| Crystal | Space group | Case | lab value | Theory | Remark | Result |
|---|---|---|---|---|---|---|
| LiZnN | F-43m | - | band gap = 1.91 eV (at an unstated temperature) | HSE | - | calculated minimum direct band gap 1.933 eV |
| V$_3$Ir | Pm$\bar{3}$n, No. 223 | cell parameters taken from Ti$_3$Ir | - | r²SCAN | - | D(E) averaged from about 0.2 eV below to about 0.2 eV above E$_F$ 0.630 states/eV per atom |
| dicopper oxide | Pn$\bar{3}$m, No. 224 | -1% (001) biaxial strain | unstrained Cu2O (Pn-3m): volume = 12.97 Å³/atom (diffraction) | GGA-PBEsol | - | V/N 13 A^3/atom |
| GaAl$_3$Sb$_2$As$_2$ | P$\bar{4}$m2, No. 115 | - | - | PET-OMat-S (machine-learned potential) | - | lowest zone-center optical phonon frequency (negative if imaginary) 53.94 cm^-1 |
| LiPt$_5$ | P6/mmm, No. 191 | - | - | revPBE | - | D(E) averaged from about 0.2 eV below to about 0.2 eV above E$_F$ 0.734 states/eV per atom |
| Hf2CN | P4/mmm | - | - | GGA-PBE | - | D(E) averaged from about 0.2 eV below to about 0.2 eV above E$_F$ 0.216 states/eV per atom; average band velocity magnitude at E$_F$ 9.109 10⁵ m/s |
| CuAl$_3$ | I4/mmm, No. 139 | - | - | GGA-PBEsol | - | room-temperature resistivity 5 uOhm cm |
| zircon-type scandium(III) phosphate | - | - | - | GGA-PBEsol | without LO-TO splitting | top zone-centre optical mode 1055 cm^-1 |
| SnSi$_3$ | P$\bar{4}$m2, No. 115 | biaxially strained by +1.5% in the (001) plane, cell otherwise fixed | - | GGA-PBE | - | energy relative to the unstrained structure 5.101 meV per atom; mean biaxial stress (tension positive) 2.295 GPa |
| InAlPAs | Pmm2, No. 25 | - | - | GGA-PBEsol | - | m$_h$* (harmonic average over directions) 0.176 m0; Voigt–Reuss–Hill shear modulus 35.02 GPa; E$_{VRH}$ 90.04 GPa; isotropic Poisson ratio (VRH) 0.286; calculated Vickers hardness (empirical relation) 5.287 GPa |
| MgCdSe$_2$ | P3m1, No. 156 | - | - | PET-OMAD-S (machine-learned potential) | - | V/N 27 A^3/atom |
| HfNiGe | F$\bar{4}$3m, No. 216 | cell parameters taken from HfNiSn | - | GGA-PBEsol | - | total magnetic moment per atom 0.0 Bohr magnetons per atom |
| Si2N2O | Cmc21 | at 8 GPa | - | DFT-LDA | - | m$_h$* (harmonic average over directions) 1.456 m0 |
| cubic boron monoarsenide | - | +3.6% axial strain in the [111] direction | unstrained BAs (zincblende, F-43m): band gap = 1.82 eV | HSE06@PBE | - | calculated band gap 1.7 eV |
| rock-salt barium monoselenide | Fm$\bar{3}$m, No. 225 | - | - | GGA-PBE | - | Voigt–Reuss–Hill shear modulus 21.21 GPa; E$_{VRH}$ 53.19 GPa; single-crystal elastic constant C11 80.17 GPa; single-crystal elastic constant C12 13.91 GPa; single-crystal elastic constant C44 15.62 GPa |
| InAlN2 | R-3m | +2% biaxial strain in the (0001) plane, other dimensions held | - | GGA-PBEsol | - | energy relative to the unstrained structure 13.26 meV per atom; mean biaxial stress (tension positive) 9.866 GPa |